DFT-HSE06 run on orthorhombic ScNbP(0 1 0) slab in Pnma, d_slab = 7.1 Å finished: calculated band gap = 0.00 eV
HISS+SOC run on monoclinic LaScO3(0 0 1) slab in P21/m, d_slab = 12.8 Å finished: calculated band gap = 5.45 eV; vs experimental value: bulk LaScO3 (Pnma): band gap 6.0 eV (onset of optical conductivity)
MS-PBEl run on cubic ZrNbMn2 in Fm-3m finished: calculated band gap = 0.00 eV
GW (G₀W₀@r2SCAN) run on monoclinic ordered In0.25Ga0.75P0.5As0.5 in Cm finished: calculated band gap = 1.55 eV
evGW0@PBEsol run on monoclinic ordered Mg0.5Cd0.125Hg0.125Zn0.25Se in Pm finished: calculated band gap = 1.83 eV
OFR2 run on tetragonal PbCuTe2 in P4/nmm finished: calculated band gap = 0.00 eV
DFT-HSE06 run on tetragonal MgZn2Se3(1 0 0) slab in I-4m2, d_slab = 10.1 Å finished: calculated band gap = 3.01 eV
DFT-HSE06 run on Sr2MgAu, (110) film, ≈8-Å-thick layer with the outermost Au substituted by Pt, indices in the ordered crystal's lattice basis finished: calculated band gap = 0.00 eV
DFT-PBEsol run on tetragonal TiNbC2 in P4/mmm finished: calculated band gap = 0.00 eV
DFT-HSE06 run on tetragonal CaNiAsN(1 0 0) slab in P4/nmm, d_slab = 7.3 Å finished: calculated band gap = 0.00 eV
DFT-r2SCAN run on orthorhombic SrS3(1 0 0) slab in Aea2, d_slab = 13.5 Å finished: calculated band gap = 1.40 eV
DD-PBE0 run on tetragonal LiZn2GaSe4 in I-42m finished: calculated band gap = 2.68 eV
mBEEF run on HfPtNiZn in I-4m2, (100) surface, 9.9 Å film finished: calculated band gap = 0.00 eV
DFT-HSE06 run on tetragonal Au5CuBi4 in I4 finished: calculated band gap = 0.00 eV
PBEsol+D3(BJ) run on PbBrI in Pnma finished: calculated band gap = 2.50 eV
DFT-HSE06 run on monoclinic Ca2BiSb2 in C2/m finished: calculated band gap = 0.00 eV
DFT-HSE06 run on trigonal PdAuIn2(10-10) slab in P-3m1, d_slab = 10.9 Å finished: calculated band gap = 0.00 eV
HSEsol run on trigonal ordered InTe0.5Se0.5 in P-3m1 finished: calculated band gap = 0.85 eV
DFT-HSE06 run on MgCd4O5 in I-4, (100) surface, 15.7 Å film finished: calculated band gap = 0.84 eV
HSE03 run on cubic Cs2GeBr6(1 1 0) slab in Fm-3m, d_slab = 3.8 Å finished: calculated band gap = 2.51 eV
DFT-HSE06 run on trigonal Ta2C(10-10) slab in P-31m, d_slab = 17.1 Å finished: calculated band gap = 0.00 eV; vs experimental value: bulk Ta2C (hexagonal): band gap 0 eV (metallic, no gap)
HISS run on monoclinic Mg3S2Se(0 1 0) slab in Cc, d_slab = 18.3 Å finished: calculated band gap = 4.43 eV
HISS run on GaO in Immm, (010) surface, 7.9 Å film finished: calculated band gap = 3.89 eV
evGW@r2SCAN run on monoclinic NaCu3ZrTeSeS2 in Cm finished: calculated band gap = 2.43 eV
optB88-vdW run on monoclinic Hf2TiSe4Te2 in Cm, sheet, 2 ML finished: calculated band gap = 0.00 eV
HSE12 run on V4WRu, (110) film, ca. 8 Å thick, outermost ruthenium exchanged for osmium finished: calculated band gap = 0.00 eV
MS-B86bl run on tetragonal Ta4WRu(1 1 0) slab in P4/mmm, d_slab = 6.8 Å finished: calculated band gap = 0.00 eV
AM05 run on Ag5Pd3 in C2/m finished: calculated band gap = 0.00 eV
DFT-HSE06 run on tetragonal LaNi4In6(0 0 1) slab in I-42m, d_slab = 14.2 Å finished: calculated band gap = 0.00 eV
vdW-DF2 run on tetragonal CeOBiS2 in P4/nmm finished: calculated band gap = 0.00 eV
DFT-HSE06 run on orthorhombic TiWO4 in Pnc2 finished: calculated band gap = 0.00 eV
HSE06+D3(BJ) run on rhombohedral NiSeS in R-3m, sheet, 2 ML finished: calculated band gap = 0.00 eV